First-principles data

With HSE, we obtain for Rb2WOCl5 [I4mm, no. 107] (+0.75% uniaxial strain along [001]) an average volume per atom of 28.4 A^3/atom.
With OFR2, we obtain for Mo2ZrCN2 [P3m1] (on the lattice of Hf2ZrCN2) a DOS within ~0.2 eV of E_F of 0.644 states/eV per atom.
Calculations on NaPd2 [Fd-3m] with PET-MAD-S 1.6 (machine-learned potential) yield a bulk modulus of 88 GPa.
With r²SCAN, we obtain for RuPtAl2 [P4/mmm, no. 123] (remark: without LO-TO splitting) a highest-frequency Γ mode without LO–TO splitting of 337 cm^-1.
Calculations on Ni2WCu [P4/mmm, no. 123] with GGA-PBEsol yield a DOS within ~0.2 eV of E_F of 0.554 states/eV per atom, an average band velocity magnitude at E_F of 4.219 10⁵ m/s, a polycrystalline shear modulus in the Voigt-Reuss-Hill approximation of 94.49 GPa, a modulus of elasticity (Hill average) of 249.2 GPa, a second-order elastic constant C11 of 382.9 GPa and a second-order elastic constant C12 of 141.2 GPa.
With AM05, we obtain for Pd2NiSn [Fm-3m] (remark: doubtful: it includes the strain energy of another functional's geometry) a formation enthalpy of -0.31 eV per atom.
Calculations on TiNb3B4 [Pmm2] with r²SCAN yield an intrinsic resistivity at 300 K of 14.7 uOhm cm.
Calculations on SnPb2CGe2 [I-4m2, no. 119] (+3.6% shear strain between [001] and [110]) with OFR2 yield a DOS within ~0.2 eV of E_F of 0.261 states/eV per atom, an E_strained − E_unstrained of 4.455 meV atom⁻¹ and a shearing stress (τ) of 1.211 GPa.
With rev-vdW-DF2, we obtain for MgSnO3 (magnesium metastannate) [C2/m, no. 12] a theoretical direct band gap of 2.348 eV.
Calculations on Mo3SSe3Te2 [P3m1, no. 156] with r2SCAN+rVV10 yield an average volume per atom of 21.8 A^3/atom.
With HISS, we obtain for RbLi2BiBr3Cl3 [P1] (+1% biaxial strain in the (100) plane, other dimensions held) a theoretical electronic band gap of 4.80 eV.
With r²SCAN, we obtain for Mg3ZnTe4 [R-3m] a wavenumber of the lowest-lying optical phonon at the Brillouin zone centre (negative if imaginary) of -25.37 cm^-1.
With GGA-PBEsol, we obtain for GeSi3 [P-6m2] (-2% biaxial strain in the (0001) plane) an average volume per atom of 19.9 A^3/atom.
With r2SCAN+SOC, we obtain for Nb4PdAg [Cmmm, no. 65] a formation enthalpy of -0.08 eV per atom.
With GGA-PBEsol, we obtain for GeAl2ZrO6 [P-3m1, no. 164] an average volume per atom of 11.2 A^3/atom.
In the lab, BaZnGe (P63/mmc) shows a volume of 27.68 Å³/atom (diffraction). With SG4, we obtain for BaZnGe [P4/nmm] an average volume per atom of 25.4 A^3/atom.